First-principles data

With GFN1-xTB (tight binding), we obtain for cubic Ge1 Sn7 in P-43m (remark: without LO-TO splitting) a highest-frequency Γ mode without LO–TO splitting of 221 cm-1.
Calculations on rhombohedral Al2 S1 Se1 in R3m with SevenNet-l3i5+D3(BJ) (machine-learned potential) (remark: without LO-TO splitting) yield a highest-frequency Γ mode without LO–TO splitting of 552 cm-1.
Calculations on orthorhombic Cr3 Li1 O8 in Pnnm with DFT (PBEsol) (remark: not the ground state; without LO-TO splitting) yield a highest-frequency Γ mode without LO–TO splitting of 1050 cm-1.
Calculations on LiCuAl2 in Fm-3m (on the lattice of LiPdAl2) with PET-OMAD-S (machine-learned potential) (remark: without LO-TO splitting) yield a highest-frequency Γ mode without LO–TO splitting of 399 cm-1.
With PET-MAD-S 1.6 (machine-learned potential), we obtain for cubic Al1 In1 Li2 in Fm-3m (remark: without LO-TO splitting) a highest-frequency Γ mode without LO–TO splitting of 350 cm-1.
With r2SCAN meta-GGA, we obtain for orthorhombic Ge5 Si3 in Pmm2 ((100) plane strained biaxially by +1.5%) (remark: without LO-TO splitting) a highest-frequency Γ mode without LO–TO splitting of 448 cm-1.
With PET-OMat-S (machine-learned potential), we obtain for Ta3Nb4N7 in I4/mmm (I4/mmm order with 57% unlike pairs) (remark: without LO-TO splitting) a highest-frequency Γ mode without LO–TO splitting of 578 cm-1.
Calculations on WMo3S6Se2 in Cm with GFN1-xTB (tight binding) (remark: doubtful: it relaxed to a cell whose proportions differ from the given one's by over 8%; without LO-TO splitting) yield a highest-frequency Γ mode without LO–TO splitting of 414 cm-1.
With DFT (PBEsol), we obtain for trigonal As2 Be2 Ca1 in P-3m1 (under uniaxial strain of +1% in the [0001] direction) (remark: without LO-TO splitting) a highest-frequency Γ mode without LO–TO splitting of 463 cm-1.
With r2SCAN meta-GGA, we obtain for Si2GeSn in P-4m2 (+1% biaxial strain in the (110) plane) (remark: without LO-TO splitting) a highest-frequency Γ mode without LO–TO splitting of 376 cm-1.
With MACE-MPA-0 (machine-learned potential), we obtain for rhombohedral Bi1 Rb1 Se2 in R-3m (remark: without LO-TO splitting) a highest-frequency Γ mode without LO–TO splitting of 170 cm-1.
Calculations on cubic B1 V1 in Fm-3m with r2SCAN meta-GGA (remark: without LO-TO splitting) yield a highest-frequency Γ mode without LO–TO splitting of 635 cm-1.
With PET-MAD-S 1.6 (machine-learned potential), we obtain for tetragonal Ge5 Hf1 N8 in I-4 (remark: without LO-TO splitting) a highest-frequency Γ mode without LO–TO splitting of 878 cm-1.
With RPBE, we obtain for tetragonal Al2 Ni1 Ru1 in P4/mmm (+1.6% uniaxial deformation along [001], cell otherwise fixed) (remark: without LO-TO splitting) a highest-frequency Γ mode without LO–TO splitting of 347 cm-1.
With DFT (PBEsol), we obtain for Ga2AlP3 in P3m1 (remark: without LO-TO splitting) a highest-frequency Γ mode without LO–TO splitting of 462 cm-1.
Calculations on cubic BAs in F-43m with DFT-LDA (remark: without LO-TO splitting) yield a highest-frequency Γ mode without LO–TO splitting of 702 cm-1. In the lab, BAs (F-43m) shows a highest zone-centre phonon of 697.7 cm⁻¹ (zinc blende, single crystal, Raman spectroscopy).
Calculations on tetragonal Mn1 O6 Sr2 Zr1 in P4/mmm with SevenNet-0 (machine-learned potential) (remark: not the ground state; without LO-TO splitting) yield a highest-frequency Γ mode without LO–TO splitting of 599 cm-1.
Calculations on Heusler TiFe2Sn ((001) plane strained biaxially by -2.4%) with r2SCAN meta-GGA (remark: without LO-TO splitting) yield a highest-frequency Γ mode without LO–TO splitting of 300 cm-1.
With GFN1-xTB (tight binding), we obtain for monoclinic Nb2 S3 Se5 W2 in Pm (remark: without LO-TO splitting) a highest-frequency Γ mode without LO–TO splitting of 383 cm-1.
With MACE-MPA-0 (machine-learned potential), we obtain for Sn4C3Ge in Amm2 (remark: without LO-TO splitting) a highest-frequency Γ mode without LO–TO splitting of 502 cm-1.
With GFN1-xTB (tight binding), we obtain for InB4As5 in R3m (remark: without LO-TO splitting) a highest-frequency Γ mode without LO–TO splitting of 726 cm-1.
Calculations on Fe4CoPdNi2 in P4/mmm with MACE-MPA-0 (machine-learned potential) (remark: doubtful: it relaxed to a cell whose proportions differ from the given one's by over 8%; without LO-TO splitting) yield a highest-frequency Γ mode without LO–TO splitting of 254 cm-1.
With DFT (PBEsol), we obtain for 10H-SiC in P3m1 (remark: without LO-TO splitting) a highest-frequency Γ mode without LO–TO splitting of 940 cm-1. Experimentally, SiC (3-layer polytype, F-43m) has a highest zone-centre phonon of 795 cm⁻¹ (Raman).
With r2SCAN meta-GGA, we obtain for SnPbHf2O6 in Amm2 (remark: without LO-TO splitting) a highest-frequency Γ mode without LO–TO splitting of 744 cm-1.
With Stillinger-Weber (force field), we obtain for orthorhombic Cd2 Hg1 S2 Se1 in Imm2 (remark: without LO-TO splitting) a highest-frequency Γ mode without LO–TO splitting of 372 cm-1.
With PET-OMat-S (machine-learned potential), we obtain for hexagonal Au1 Cu1 Se4 V2 in P-6m2 (remark: without LO-TO splitting) a highest-frequency Γ mode without LO–TO splitting of 359 cm-1.
With vdW-DF-cx, we obtain for antifluorite K2Se (at the lattice parameters of K2S) (remark: without LO-TO splitting) a highest-frequency Γ mode without LO–TO splitting of 156 cm-1.
With EAM (force field), we obtain for rhombohedral Ag1 Cu2 Ni1 in R3m (remark: without LO-TO splitting) a highest-frequency Γ mode without LO–TO splitting of 255 cm-1.
Calculations on monoclinic As2 Ga4 P1 Sb1 in Pm (at the lattice parameters of In4PAs2Sb) with DFT (PBE) (remark: without LO-TO splitting) yield a highest-frequency Γ mode without LO–TO splitting of 242 cm-1.
Calculations on GeSi3 in C2 (-4.5% biaxial strain in the (001) plane) with DFT (PBEsol) (remark: without LO-TO splitting) yield a highest-frequency Γ mode without LO–TO splitting of 536 cm-1. Experimentally, Si0.75Ge0.25 (diamond-type random alloy, Fd-3m) has a highest zone-centre phonon of 502 cm⁻¹ (film, 300 K, Raman scattering).
Calculations on cubic Ru1 Si1 V1 in F-43m with PET-OMat-S (machine-learned potential) (remark: without LO-TO splitting) yield a highest-frequency Γ mode without LO–TO splitting of 274 cm-1.
Calculations on MgLa2S4 in Fd-3m (at 1.5 GPa) with PET-OMat-S (machine-learned potential) (remark: without LO-TO splitting) yield a highest-frequency Γ mode without LO–TO splitting of 300 cm-1.